First-principles data

K2LaBiO4 (#10)
functional: HSE06
computed direct band gap: 3.32 eV
computed Eg (with SOC): 2.48 eV
computed spin-orbit-corrected direct band-gap energy: 2.92 eV

IrTe2Cl (#160)
functional: HSE06
computed direct band gap: 1.68 eV
computed Eg (with SOC): 0.54 eV
computed spin-orbit-corrected direct band-gap energy: 1.26 eV

MnH10C8O12 (#2)
functional: HSE06
computed direct band gap: 3.95 eV

CsRbCeBr6 (#163)
functional: HSE06
computed direct band gap: 2.65 eV
computed Eg (with SOC): 2.52 eV

RbAg2CeCl8 (#2)
functional: r2SCAN+rVV10
computed direct band gap: 0.23 eV

KCuCo3O8 (#12)
functional: HSE06
computed direct band gap: 2.33 eV

LiTl4AcO8 (#160)
functional: HSE06
computed direct band gap: 0.50 eV
computed Eg (with SOC): 0.35 eV
computed spin-orbit-corrected direct band-gap energy: 0.49 eV

K3PrTm2Se6 (#12)
functional: HSE06
remark: 4f levels left out
computed direct band gap: 3.22 eV

NdCrS3 (Pnma)
functional: HSE06
remark: 4f levels left out
computed direct band gap: 1.01 eV

RbCu2P2S6 (P-1)
functional: r2SCAN+rVV10
computed direct band gap: 0.16 eV

K3Ca2US6 (C2/m)
functional: r2SCAN+rVV10
computed direct band gap: 1.49 eV
computed Eg (with SOC): 1.25 eV

Sr6Si2NF (#225)
functional: HSE06
computed direct band gap: 0.38 eV
computed Eg (with SOC): 0.37 eV
computed spin-orbit-corrected direct band-gap energy: 0.37 eV

Ba2Cu2HfS5 (C2/m)
functional: HSE06
computed direct band gap: 1.33 eV
computed Eg (with SOC): 1.07 eV
computed spin-orbit-corrected direct band-gap energy: 1.33 eV

C22H16CuN10O6 (P-1)
functional: HSE06
computed direct band gap: 3.07 eV

C12H13NO8 (#2)
functional: HSE06
computed direct band gap: 4.34 eV
computed Eg (with SOC): 4.32 eV

CsKSnS3 (#12)
functional: HSE06
computed direct band gap: 3.46 eV
computed Eg (with SOC): 3.40 eV
computed spin-orbit-corrected direct band-gap energy: 3.46 eV

FePO4 (#186)
functional: HSE06
computed direct band gap: 4.25 eV

K2O2 (#71)
functional: HSE06
computed direct band gap: 4.06 eV
computed Eg (with SOC): 3.91 eV

BiInS3 (#11)
functional: HSE06
computed direct band gap: 2.17 eV
computed Eg (with SOC): 1.40 eV
computed spin-orbit-corrected direct band-gap energy: 1.53 eV
measured: BiInS3 (Pnma): band gap 1.3 eV (film, 500 nm, optical absorption)

PaNS (#129)
functional: HSE06
computed direct band gap: 0.65 eV
computed Eg (with SOC): 0.48 eV
computed spin-orbit-corrected direct band-gap energy: 0.48 eV

La10Bi8O27 (#1)
functional: HSE06
computed direct band gap: 2.22 eV
computed Eg (with SOC): 2.10 eV
computed spin-orbit-corrected direct band-gap energy: 2.10 eV

Ca2HoSbO6 (#146)
functional: HSE06
remark: 4f levels left out
computed direct band gap: 5.83 eV
computed Eg (with SOC): 5.57 eV
computed spin-orbit-corrected direct band-gap energy: 5.82 eV

wurtzite-kesterite Ag2ZnSiS4
functional: GW (G0W0@r2SCAN)
computed direct band gap: 3.20 eV
quasiparticle weight at the valence band maximum: 0.77
QP renormalization factor Z_CBM: 0.81
computed Eg (with SOC): 3.09 eV
computed spin-orbit-corrected direct band-gap energy: 3.19 eV
measured: optical gap 3.28 eV, band gap 3.28 eV (monoclinic, direct)

C8H8N2O4S2 (P21/c)
functional: r2SCAN+rVV10
computed direct band gap: 3.07 eV